Computed values

DFT-PBEsol gives ZnInGaTe4 (space group C2, No. 5) (-1.5% biaxial strain in the (001) plane) a volume per atom of 30 A^3/atom.

revPBE gives SiWO5 (space group I4mm, No. 107) (at 3 GPa) a volume per atom of 15 A^3/atom.

DFT (r2SCAN) gives Ti2ZrMoSi4 (space group Pmm2) a volume per atom of 16 A^3/atom.

PW91 predicts that CuPt-ordered In2PAs (space group R3m) (+1.5% biaxial strain in the (0001) plane) has a volume per atom of 29 A^3/atom.

DFT-PBEsol gives In2Ga8As5Sb5 (space group Cm, No. 8) (-1% biaxial strain in the (001) plane) a volume per atom of 26 A^3/atom.

DFT (r2SCAN) predicts that MgCu6Zn (space group P4/mmm, No. 123) has a volume per atom of 12 A^3/atom.

SevenNet-0 (machine-learned potential) predicts that CuInAl4S8 (space group R3m, No. 160) (-0.5% biaxial strain in the (11-20) plane) has a volume per atom of 19 A^3/atom.

DFT-PBEsol gives cubic Laves phase TiCo2 a volume per atom of 12 A^3/atom. In experiments on it, the volume is 12.55 Å³/atom (diffraction).